First-principles data

CdZn3S2Te2 (Cmm2); DFT-PBE; hole mass (harmonic mean over directions): 0.210 m_e
FeCoMn$_2$ (F$\bar{4}$3m, no. 216), -1% biaxial strain in the (111) plane; DFT-PBE; lattice constant a: 5.647 Å; density: 8.288 g/cm³; mean distance to the nearest neighbour: 2.435 Å; shortest distance from Mn to its first shell of neighbours: 2.434 Å; longest distance from Mn to its first shell of neighbours: 2.478 Å; strain normal to the (111) plane: 0.612 %
ordered CdSe$_{0.5}$Te$_{0.5}$ (C222, no. 21), C222 order; DFT (LDA) (remark: doubtful: it includes the strain energy of another functional's geometry); energy of formation: -0.42 eV per atom
Fe6PtAu (P4/mmm), +1.5% uniaxial strain along [110]; AM05; net moment: 2.03 μB per atom
ReMoS4, sheet, on the lattice of ReMoSe4; DFT-PBEsol; net moment: 0.05 μB per atom
ordered In$_{0.5}$Ga$_{0.5}$Se (P$\bar{3}$m1, no. 164); PBE+D3(BJ); calculated band gap: 0.41 eV
ordered In$_{0.25}$Ga$_{0.75}$P (Amm2, no. 38), on the lattice of InGa3As4; PBEsol0; calculated band gap: 1.49 eV
tetradymite-type Sb$_2$SeTe$_2$, -2% biaxial strain in the (0001) plane; DFT (LDA) (remark: without LO-TO splitting); top optical phonon: 188 cm⁻¹ [experiment: unstrained Sb2SeTe2 (rhombohedral tetradymite-type, R-3m): highest zone-centre phonon 168 cm⁻¹ (300 K, polarised micro-Raman)]
CuNbO3 (R-3c), -2% uniaxial strain along [11-20]; DFT-PBE; lattice constant a: 5.235 Å; lattice constant c: 14.45 Å; density: 6.042 g/cm³; mean distance to the nearest neighbour: 1.990 Å; shortest distance from O to its first shell of neighbours: 1.980 Å; longest distance from O to its first shell of neighbours: 2.023 Å
ordered Cd$_{0.5}$Zn$_{0.5}$O (R3m, no. 160), +0.5% biaxial strain in the (0001) plane; PET-OMat-S (machine-learned potential); volume: 14.7 Å³ per atom
51R-SiC; DFT-PBEsol; energy of formation: -0.27 eV per atom [experiment: SiC (cubic, beta, F-43m): formation enthalpy -65.3 kJ/mol (298.15 K)]
VSi$_2$ (Fddd, no. 70); DFT-PBE; density of states within about 0.2 eV of the Fermi level: 0.494 states/eV per atom